* tetragonal Al3CoAg2 (space group P4/mmm): r2SCAN+rVV10 average volume per atom 14.4 Å³/atom
* tetragonal LaSO (space group I4/mmm): DFT (r2SCAN) average volume per atom 20.5 Å³/atom; vs experiment: LaSO (Cmce): volume 19.43 Å³/atom (diffraction)
* cubic GaSb, biaxial ε∥ = +1.2%, (111) plane: DFT-PBEsol average volume per atom 29.0 Å³/atom
* trigonal Pt2ZrSSe5 (space group P3m1): HSE06+D3(BJ) average volume per atom 20.2 Å³/atom
* cubic GaNiTa (space group F-43m), biaxial ε∥ = -1%, (001) plane: DFT (r2SCAN) average volume per atom 15.2 Å³/atom
* rhombohedral Cu2HgCd2S5 (space group R3m): MACE-MPA-0 (machine-learned potential) average volume per atom 22.7 Å³/atom
* tetragonal AlNi4PdP (space group P4/mmm): r2SCAN+rVV10 average volume per atom 11.8 Å³/atom
* In3GaP2Sb2 (space group C2), +2% biaxial strain in the (100) plane: hybrid DFT (HSE06) average volume per atom 29.0 Å³/atom
* hexagonal CuLuSi (space group P63mc): DFT-PBEsol average volume per atom 16.6 Å³/atom; vs experiment: CuLuSi (P63/mmc): volume 17.33 Å³/atom (diffraction)
* tetragonal PtB (space group I4/mmm): DFT-PBEsol average volume per atom 13.5 Å³/atom; vs experiment: PtB (P63/mmc): volume 9.91 Å³/atom (diffraction)
* monoclinic TeS2 (space group C2), biaxial ε∥ = +3.6%, (100) plane: r2SCAN+D3(BJ) average volume per atom 27.5 Å³/atom
* hexagonal PdPtLa2P2 (space group P-6m2): MS2 average volume per atom 20.8 Å³/atom
* cubic Hf3MgC4 (space group Pm-3m): HISS average volume per atom 12.4 Å³/atom
* monoclinic In6Hg3Hf2La (space group C2/m): MACE-MPA-0 (machine-learned potential) average volume per atom 23.7 Å³/atom
* Ti2Ru (space group Cmcm): DFT-PBEsol average volume per atom 14.8 Å³/atom
* tetragonal SnZnCu2S4 (space group I-4): DFT (r2SCAN) average volume per atom 19.8 Å³/atom; vs experiment: volume 20.02 Å³/atom (293 K, diffraction)
* w-BN (space group P63mc), ε_[11-20] = +2.4%, uniaxial: DFT (r2SCAN) average volume per atom 6.0 Å³/atom; vs experiment: unstrained BN (F-43m): volume 5.91 Å³/atom (diffraction)
* tetragonal V4TaZr3Ge4 (space group I4mm): HISS average volume per atom 16.1 Å³/atom
* trigonal HgAcO6I (space group P312), biaxial ε∥ = +1.5%, (0001) plane: SCAN+rVV10 average volume per atom 15.7 Å³/atom
* trigonal ordered In0.25Ga0.75Te0.5S0.5 (space group P3m1), at 3 GPa: r2SCAN+D3(BJ) average volume per atom 24.8 Å³/atom
* orthorhombic ordered Rb0.5K0.5AuSe0.5S0.5 (space group Amm2): MACE-MPA-0 (machine-learned potential) average volume per atom 32.5 Å³/atom
* cubic TiCu3LiTe4 (space group P-43m), biaxial ε∥ = +1.5%, (111) plane: hybrid DFT (HSE06) average volume per atom 25.9 Å³/atom
* NaCaLuH6 (space group P-6), at 5 GPa: PET-OMat-S (machine-learned potential) average volume per atom 10.0 Å³/atom
* orthorhombic ordered Mg0.25Cd0.25Zn0.5 (space group Cmmm): r2SCAN+D4 average volume per atom 17.6 Å³/atom